Within PBE+D3(BJ), trigonal ordered WSe1.25Te0.75 (space group P3m1) (+1.5% biaxial (0001) strain at constant perpendicular cell length) is found to have a calculated energy gap of 0.00 eV.
Within GGA-PBE, hexagonal Al3Ir (space group P-6m2) is found to have a N(E) within ~0.2 eV of E_F of 0.418 states/eV per atom, a shear modulus (VRH average) of 33.17 GPa, a Young's modulus (Voigt–Reuss–Hill average) of 90.65 GPa, an isotropic Poisson ratio (VRH) of 0.366, a longitudinal sound velocity v_l (polycrystalline) of 4.632 km/s and a v_t (polycrystal) of 2.127 km/s.
Within GGA-PBEsol, a sheet of SiS2 (on the lattice of GeS2) is found to have an electron affinity χ of 4.25 eV.
Measurements on unstrained In3GaAs4 (alloy, F-43m) find a band gap of 0.57 eV (13 K, photoluminescence). Within HSE06, luzonite-type In3GaAs4 (space group P-43m) (-1.5% biaxial strain in the (001) plane) is found to have a calculated energy gap of 0.60 eV.
Within GGA-PBE, monoclinic NaSi (space group C2/c) (+2.4% biaxial (001) strain at constant perpendicular cell length) is found to have a calculated energy gap of 1.10 eV.
Within PET-MAD-S 1.6 (machine-learned potential), Ge3S2Te (space group P-3m1) is found to have an elastic tensor component C44 of 53.02 GPa, an isotropic Poisson ratio (VRH) of 0.233, a longitudinal sound velocity v_l (polycrystalline) of 4.620 km/s, a v_t (polycrystal) of 2.727 km/s and an elastic-constant Debye temperature T_D of 320.5 K.
Within GGA-PBE, tetragonal HfGeO4 (space group I4_1/a) is found to have a calculated energy gap of 4.07 eV.
Experimentally, unstrained BaTiO3 (Amm2) has a volume of 12.87 Å³/atom (diffraction). Within LDA, BaTiO3 (space group Amm2) (+3% biaxial strain in the (001) plane) is found to have a volume per atom of 13.0 Å³/atom.
Within MACE-MPA-0 (machine-learned potential), PdNi3Ge2Si2 (space group Pm) is found to have a shear modulus (VRH average) of 59.69 GPa and a Young's modulus (Voigt–Reuss–Hill average) of 156.8 GPa.
Within GGA-PBEsol, PtPdSi (space group P63/mmc) is found to have a ΔH_f of -0.50 eV atom⁻¹.
trigonal ordered CdS0.5Te0.5 (space group P3m1) (+4.5% biaxial (0001) strain at constant perpendicular cell length) was studied in GGA-PBEsol (remark: without LO-TO splitting), where its maximum zone-center phonon frequency (no LO-TO splitting) equals 237 cm^-1.
Within HSEsol, monoclinic ordered CdS0.5Se0.5 (space group Pm) is found to have a calculated energy gap of 1.54 eV.
hcp Fe (space group P63/mmc) (+1.5% biaxial strain in the (0001) plane, other dimensions held) was studied in optB88-vdW (remark: without LO-TO splitting), where its maximum zone-center phonon frequency (no LO-TO splitting) equals 229 cm^-1.
As measured, In0.5Ga0.5As (alloy) has a band gap of 0.8 eV (polycrystal, 100 K, direct, n = 5e16 to 2.5e18 cm-3, photoconductivity). orthorhombic ordered In0.5Ga0.5As (space group Pmm2) was studied in HSE06, where its calculated energy gap equals 0.69 eV.
hexagonal Ag2Co3Eu (space group P6/mmm) was studied in GGA-PBEsol, where its net magnetic moment μ equals 1.83 Bohr magnetons per atom.
Within HSE03, GeSiO4 (space group Cmmm) (-2.4% uniaxial strain along [100]) is found to have a calculated energy gap of 4.54 eV.
tetragonal Ag3Na3O2I2 (space group P-4m2) (+2% biaxial (001) strain at constant perpendicular cell length) was studied in GGA-PBEsol, where its energy relative to the unstrained structure equals 3.882 meV atom⁻¹ and its mean biaxial stress (tension positive) equals 1.650 GPa.
trigonal MoTaN2 (space group P-3m1) (in the VMoN2 lattice) was studied in GGA-PBEsol, where its ⟨d_NN⟩ equals 2.097 Å and its average of the 6 shortest interatomic distances from the Ta site equals 2.115 Å.
Within HSE06, Ru4GeSi3 (space group R3) (-1.5% biaxial strain in the (0001) plane) (remark: doubtful) is found to have a calculated minimum direct band gap of 0.645 eV.
AlInO3 (space group R3c) was studied in LDA, where its effective mass of electrons equals 0.28 m0.
Within PET-OMAD-S (machine-learned potential), InGaAlP3 (space group Imm2) (+1% biaxial strain in the (001) plane) is found to have a volume per atom of 22.1 Å³/atom.
Within GGA-PBEsol, tetragonal ordered Mg0.5Zn0.5O (space group P4mm) (under uniaxial strain of -1.5% in the [001] direction) is found to have an energy relative to the unstrained structure of 1.462 meV atom⁻¹ and a σ_uniaxial (tensile > 0) of -3.254 GPa.
monoclinic AlGaO3 (space group Cm) (under uniaxial strain of +4.5% in the [100] direction) was studied in GGA-PBE, where its energy relative to the unstrained structure equals 9.719 meV atom⁻¹ and its σ_uniaxial (tensile > 0) equals 6.843 GPa.
Within PET-MAD-S 1.6 (machine-learned potential), orthorhombic Ti3NbSi4 (space group Pmmm) ((100)-plane biaxial strain: -1.5%) is found to have a volume per atom of 14.5 Å³/atom.
Within GGA-PBEsol, trigonal MoWSSe3 (space group P3m1) is found to have a calculated energy gap of 0.66 eV.
Ta2Nb4CN2 (space group C2) was studied in r²SCAN, where its minimum distance from Nb to its nearest neighbors equals 2.169 Å and its longest Nb–neighbour distance in the first coordination sphere equals 2.178 Å.
L10 CuAu (space group P4/mmm) was studied in GGA-PBE (remark: doubtful), where its mean carrier speed at the Fermi energy equals 9.115 10⁵ m/s.
Within GGA-PBE, orthorhombic Ta2CN (space group Pmma) is found to have a N(E) within ~0.4 eV of E_F of 0.326 states/eV per atom and an energy per atom referenced to the Pmmm atomic arrangement of -12.56 meV atom⁻¹.
Measurements on GaMn3C (cubic perovskite, Pm-3m) find a = 3.898 Å (X-ray diffraction). antiperovskite GaMn3C (space group Pm-3m) (without spin polarization) was studied in GGA-PBEsol, where its a equals 3.736 Å, its calculated density equals 7.852 g/cm^3 and its ⟨d_NN⟩ equals 2.023 Å.
Within PET-OMat-S+D3(BJ) (machine-learned potential), orthorhombic InB3N3P (space group Pmm2) (remark: without LO-TO splitting) is found to have a maximum zone-center phonon frequency (no LO-TO splitting) of 1422 cm^-1.
Within r²SCAN, monoclinic NbTi3Hf2N6 (space group Cm) is found to have a N(E) within ~0.4 eV of E_F of 0.364 states/eV per atom.
zircon-type YAsO4 (space group I41/amd) (+1.6% uniaxial strain along [100]) was studied in r²SCAN, where its energy relative to the unstrained structure equals 1.988 meV atom⁻¹ and its σ_uniaxial (tensile > 0) equals 3.280 GPa.